First-principles data

| Formula | Space group | System | Functional | Remark | Highest Γ-point phonon frequency [cm-1] | observed |
|---|---|---|---|---|---|---|
| AgLaTe2 | R-3m | - | optB88-vdW | without LO-TO splitting | 125 | - |
| CdHg<sub>5</sub>S<sub>2</sub>Se<sub>4</sub> | P1 | -1% biaxial strain in the (001) plane | PET-MAD-S 1.6 (machine-learned potential) | without LO-TO splitting | 261 | - |
| Li4RaSb2 | R-3m | - | HSEsol | without LO-TO splitting | 369 | - |
| GaBrI<sub>2</sub> | C2/m | - | rVV10 | without LO-TO splitting | 258 | - |
| In2Ga4AlN7 | Imm2 | - | PET-OMAD-S+D3(BJ) (machine-learned potential) | without LO-TO splitting | 721 | - |
| 8H-SiC | P6<sub>3</sub>mc | +1.5% uniaxial strain along [1-100] | DFT (PBEsol) | without LO-TO splitting | 937 | unstrained SiC (3-layer polytype, F-43m): highest zone-centre phonon 795 cm⁻¹ (Raman) |
| Hg<sub>4</sub>Se<sub>3</sub>Te | R3m | - | r2SCAN meta-GGA | without LO-TO splitting | 171 | - |
| CsLiPdO<sub>2</sub> | C2/m | - | HSE06 hybrid DFT | without LO-TO splitting | 596 | - |
| TiRuIrIn | F-43m | - | r2SCAN meta-GGA | without LO-TO splitting | 219 | - |
| MnInNO | Pmc2<sub>1</sub> | on the lattice of MgInNO | r2SCAN meta-GGA | without LO-TO splitting | 572 | - |
| Ti3MnFe2 | P4/mmm | - | DFT (PBEsol) | without LO-TO splitting | 370 | - |
| Nb4W | I4/m | - | HSE06 hybrid DFT | doubtful: the k-mesh, or the interpolation on it, may be too coarse; without LO-TO splitting | 222 | - |
| Au<sub>3</sub>Ag<sub>3</sub>Sn<sub>2</sub> | P-6m2 | - | SevenNet-l3i5 (machine-learned potential) | without LO-TO splitting | 133 | - |
| BaSrS<sub>2</sub>O<sub>8</sub> | R-3 | - | PET-MAD-S 1.6+D3(BJ) (machine-learned potential) | without LO-TO splitting | 1153 | - |
| In<sub>2</sub>GaTeSe<sub>2</sub> | P3m1 | +0.8% uniaxial strain along [11-20] | r2SCAN+D3(BJ) | without LO-TO splitting | 258 | - |
| Ir<sub>3</sub>Ga<sub>2</sub>Al | P4/mmm | - | optB88-vdW | without LO-TO splitting | 360 | - |
| Cs2Mg2AsSb | P4mm | - | PET-MAD-S 1.6 (machine-learned potential) | without LO-TO splitting | 264 | - |
| V<sub>2</sub>Ir<sub>3</sub> | Immm | at 12 GPa | DFT (PBEsol) | without LO-TO splitting | 290 | - |
| 3R-InSe | - | - | PBEsol+D3 | without LO-TO splitting | 234 | highest zone-centre phonon 227 cm⁻¹ (gamma (layered), Raman) |
| BeCdSSe | P3m1 | - | DFT (PBEsol) | without LO-TO splitting | 514 | - |
| SrAgPtSi<sub>2</sub> | I-4m2 | - | HSE06 hybrid DFT | without LO-TO splitting | 344 | - |
| Be<sub>2</sub>ZnHgS<sub>4</sub> | P-42m | - | PET-OMat-S (machine-learned potential) | without LO-TO splitting | 527 | - |
| geikielite (MgTiO<sub>3</sub>) | R-3 | +3% biaxial strain in the (11-20) plane | DFT (PBEsol) | without LO-TO splitting | 687 | unstrained MgTiO3 (R-3): highest zone-centre phonon 714 cm⁻¹ (powder, 293 K, Raman spectroscopy) |
| CdLa<sub>2</sub>VO<sub>6</sub> | R-3 | - | PET-OMat-S (machine-learned potential) | without LO-TO splitting | 622 | - |
| MgNi<sub>2</sub>Al | Fm-3m | - | r2SCAN meta-GGA | without LO-TO splitting | 353 | - |
| LaMo2Si2C | P4/mmm | - | HSE12s | without LO-TO splitting | 529 | - |
| Na<sub>2</sub>TeF<sub>6</sub> | P-31m | - | r2SCAN meta-GGA | without LO-TO splitting | 520 | - |
| NbRuCo2 | P4/mmm | - | r2SCAN meta-GGA | without LO-TO splitting | 236 | - |
| RuRh<sub>2</sub>Pt | I-4m2 | +1% uniaxial strain along [001] | PET-OMat-S (machine-learned potential) | without LO-TO splitting | 199 | - |
| Tl<sub>3</sub>In<sub>2</sub>Cl<sub>2</sub>Br<sub>3</sub> | Cm | - | r2SCAN meta-GGA | without LO-TO splitting | 124 | - |
| Ga4PSb3 | Cm | -0.8% biaxial strain in the (001) plane | r2SCAN meta-GGA | without LO-TO splitting | 325 | - |
| NiLi<sub>7</sub> | Fm-3m | - | SevenNet-l3i5 (machine-learned potential) | without LO-TO splitting | 465 | - |